DFT results

rev-vdW-DF2 run on Al2B4N3Sb3 (Amm2) (remark: doubtful: it relaxed to a cell whose proportions differ from the given one's by over 8%) finished: average volume per atom = 16.1 Å3/atom
PBE run on Nb2SSe (P-6m2) finished: average volume per atom = 16.9 Å3/atom
PET-OMat-S+D3(BJ) (machine-learned potential) run on layered hexagonal NSc finished: average volume per atom = 13.3 Å3/atom; vs measured: NSc (Fm-3m): volume 10.94 Å³/atom (diffraction)
WC run on AlO4Ta (Cmmm) finished: average volume per atom = 10.4 Å3/atom; vs measured: AlO4Ta (C2/m): volume 11.73 Å³/atom (diffraction)
PBEsol run on AsCoMn (P4/nmm), biaxially strained by -1% in the (001) plane finished: average volume per atom = 12.5 Å3/atom
MACE-MPA-0 (machine-learned potential) run on Ca2LaNaO12Ti4 (P-42m), biaxially strained by -0.8% in the (100) plane finished: average volume per atom = 11.5 Å3/atom
revPBE run on Cd4MnSe5 (R3m), 2 GPa finished: average volume per atom = 28.8 Å3/atom
AM05 run on Pb2ZrSnO6 (Fm-3m) finished: average volume per atom = 13.8 Å3/atom
PW91 run on AlB2GaN4 (Cm), 54% unlike-species pairs, Cm ordering finished: average volume per atom = 8.5 Å3/atom
PBE run on FeAsS (P21/c), -1.5% biaxial strain in the (100) plane (remark: doubtful) finished: average volume per atom = 14.1 Å3/atom; vs measured: unstrained FeAsS (P21/c): volume 14.62 Å³/atom (diffraction)
PBEsol run on BaCd10Sr (P6/mmm) finished: average volume per atom = 24.5 Å3/atom
PET-OMat-S (machine-learned potential) run on Ca3Cl2Cu2O4 (I4/mmm), -2.4% strain applied along the [001] axis finished: average volume per atom = 14.6 Å3/atom
PET-MAD-S 1.6+D3(BJ) (machine-learned potential) run on GaInSSe (P-6m2) finished: average volume per atom = 25.1 Å3/atom
LDA run on diamond cubic Si (Fd-3m) finished: average volume per atom = 19.9 Å3/atom; vs measured: volume 20.02 Å³/atom (298 K, diffraction)
PBEsol run on GaSb finished: average volume per atom = 28.5 Å3/atom
LDA run on AsB2N (P-6m2) finished: average volume per atom = 12.8 Å3/atom
PBE run on Ni2GaBi (Pmn21) finished: average volume per atom = 16.3 Å3/atom
PBE run on AuCl3In2 (P-3m1) finished: average volume per atom = 28.7 Å3/atom
rev-vdW-DF2 run on rhombohedral graphite (C) (R-3m), +1.5% biaxial strain in the (0001) plane finished: average volume per atom = 9.0 Å3/atom; vs measured: unstrained C (R-3m): volume 8.74 Å³/atom (diffraction)
SevenNet-0 (machine-learned potential) run on Eu3GaO (Pm-3m) finished: average volume per atom = 24.5 Å3/atom
rev-vdW-DF2 run on BiSb3SeTe5 (Cm), -3% biaxial strain in the (001) plane (remark: doubtful: it relaxed to a cell whose proportions differ from the given one's by over 8%) finished: average volume per atom = 31.4 Å3/atom
MACE-MPA-0 (machine-learned potential) run on BPt (P63/mmc) finished: average volume per atom = 10.9 Å3/atom; vs measured: volume 9.91 Å³/atom (diffraction)
PBE run on Al3Au2Co2In3 (Pm), biaxially strained by +2.4% in the (001) plane finished: average volume per atom = 18.4 Å3/atom
r2SCAN run on Mg2O6SiTi (Cm) finished: average volume per atom = 10.8 Å3/atom